{"compound": "RhCo", "space_group": "P-3m1, #164", "method": "PBEsol", "transverse speed of sound in a polycrystal [km/s]": 3.545, "elastic Debye temperature [K]": 510.6}
{"compound": "Y3Cu4Si2", "space_group": "C2/m", "system": "(001) surface, 15.3 Å film", "method": "PET-OMat-S (machine-learned potential)", "remark": "doubtful: the cells may differ in a second way, such as a distortion that only some of them made, so their differences needn't come from the stated change", "surface energy [J/m2]": 1.04}
{"compound": "In7GaTe4Se4", "space_group": "Pm, #6", "system": "P_Te (site 1 of 4), 1 in 8", "method": "r2SCAN+D3(BJ)", "substitution energy [eV]": 1.29}
{"compound": "HfGa2-type TiAl2", "system": "V_Al^{×} (next to 6 Al and 6 Ti), 24-atom cell", "method": "r2SCAN", "density of states within about 0.4 eV of the Fermi level [states/eV per atom]": 0.474}
{"compound": "Pt4CuSn", "space_group": "C2/m, #12", "system": "(100) facet, 6.6 Å film", "method": "BEEF-vdW", "remark": "doubtful: it includes the strain energy of another functional's geometry", "surface energy [J/m2]": 1.26}
{"compound": "MgZrAu6", "space_group": "C2/m, #12", "method": "optPBE-vdW", "density of states within about 0.4 eV of the Fermi level [states/eV per atom]": 0.390}
{"compound": "Sr2AgZn", "space_group": "Pm, #6", "method": "BEEF-vdW", "density of states within about 0.4 eV of the Fermi level [states/eV per atom]": 0.746}
{"compound": "GaSi2P", "space_group": "I-42d, #122", "method": "r2SCAN", "calculated band gap [eV]": 0.88}
{"compound": "YMnC2", "space_group": "P6_3/mmc, #194", "system": "(11-20) facet, 6.7 Å film", "method": "HISS", "calculated band gap [eV]": 0.00}
{"compound": "HfTiAs", "space_group": "I4/mmm, #139", "method": "PET-OMAD-S (machine-learned potential)", "bulk modulus [GPa]": 135}
{"compound": "L12 TiIr3", "space_group": "Pm-3m", "system": "Mo substituting for Ir, 1 in 24", "method": "r2SCAN", "density of states within about 0.4 eV of the Fermi level [states/eV per atom]": 0.710}
{"compound": "Ti7Co6", "space_group": "R-3m, #166", "method": "HISS", "calculated band gap [eV]": 0.00}
{"compound": "Ca2TiRh4As3", "space_group": "P-4m2, #115", "method": "LDA", "density of states within about 0.4 eV of the Fermi level [states/eV per atom]": 0.608}
{"compound": "Ba2N", "space_group": "R-3m", "system": "(10-11) surface, 13.4 Å film", "method": "SOGGA", "surface energy [J/m2]": 0.31}
{"compound": "Sr2PtNi3Ge4", "space_group": "P-4m2, #115", "system": "Sr_i^{×}, 30-atom cell, from the pure elements", "method": "MACE-MPA-0 (machine-learned potential)", "formation energy [eV]": 3.32}
{"compound": "Bi3InSe6", "space_group": "Cmc2_1, #36", "system": "(110) facet, 8.9 Å film", "method": "PBEsol+D3(BJ)", "electron affinity [eV]": 4.18}
{"compound": "Pd3Se4", "space_group": "R-3m, #166", "system": "Te_Se (site 1 of 2), 1 in 16", "method": "r2SCAN", "remark": "doubtful: it includes the strain energy of another functional's geometry", "substitution energy [eV]": -0.03}
{"compound": "TaS2", "space_group": "R-3m", "system": "Br substituting for S (site 2 of 2), 1 in 16", "method": "r2SCAN", "density of states within about 0.4 eV of the Fermi level [states/eV per atom]": 0.458}
{"compound": "Nb3Si2", "space_group": "P4/mbm, #127", "system": "Ge_Si, 1 in 12", "method": "r2SCAN", "density of states within about 0.4 eV of the Fermi level [states/eV per atom]": 0.540}
{"compound": "MnTa2F12", "space_group": "P-1, #2", "method": "SOGGA", "net magnetic moment [μB/atom]": 0.33}
{"compound": "Hg3S2Se", "space_group": "Cc, #9", "method": "r2SCAN", "calculated band gap [eV]": 0.00}
{"compound": "Ti5Zn2Al", "space_group": "I4/mmm, #139", "system": "(100) facet, 9.9 Å film", "method": "PET-MAD-S 1.6 (machine-learned potential)", "surface energy [J/m2]": 2.03}
{"compound": "MgNi6Ge6", "space_group": "P6/mmm", "system": "(10-11) surface, 3.8 Å film", "method": "LDA", "density of states within about 0.2 eV of the Fermi level [states/eV per atom]": 0.597}
{"compound": "Cu2ZnSnS4", "space_group": "Pmc2_1, #26", "method": "r2SCAN+SOC", "volume [Å³/atom]": 19.9, "observed": "Cu2ZnSnS4 (I-4): volume = 20.02 Å³/atom (293 K, diffraction)"}
{"compound": "ScIn2AlN4", "space_group": "R3m, #160", "system": "(11-20) facet, 6.3 Å film", "method": "HSE06", "calculated smallest direct gap [eV]": 0.562}
{"compound": "Sc2Fe2CSn2", "space_group": "C2/m, #12", "system": "(010) facet, 6.7 Å film", "method": "HSE06", "work function [eV]": 3.94}
{"compound": "Ba4TeI4", "space_group": "C2/m, #12", "system": "(110) facet, 9.2 Å film", "method": "PBEsol", "ionization energy [eV]": 2.64}
{"compound": "Y4SiGeS2", "space_group": "I-4m2", "system": "Bi substituting for Ge, 1 in 4", "method": "HSE06", "density of states within about 0.4 eV of the Fermi level [states/eV per atom]": 0.123}
{"compound": "AgCu2Zn3", "space_group": "P4/mmm, #123", "method": "rev-vdW-DF2", "density of states within about 0.4 eV of the Fermi level [states/eV per atom]": 0.227}
{"compound": "Mo2RuCu", "space_group": "P4mm", "method": "HISS", "density of states within about 0.2 eV of the Fermi level [states/eV per atom]": 0.666, "mean Fermi velocity [10⁵ m/s]": 3.616}
{"compound": "CsK2ScP2O8", "space_group": "P-3m1, #164", "method": "HSE06", "calculated widest gap near the Fermi level [eV]": 6.147, "calculated gap between filled and empty levels [eV]": 6.147}
{"compound": "MnFe3Co2Ni4", "space_group": "Pmm2, #25", "method": "HSE06", "remark": "doubtful: it relaxed to a cell whose proportions differ from the given one's by over 8%", "density of states within about 0.4 eV of the Fermi level [states/eV per atom]": 0.297, "spin polarisation near the Fermi level [%]": -30.05, "largest spin moment on one atom [μB]": 3.989, "energy of mixing from MnFe5Ni4 and MnCo5Ni4 in the Pmmm structure [meV/atom]": -20.15}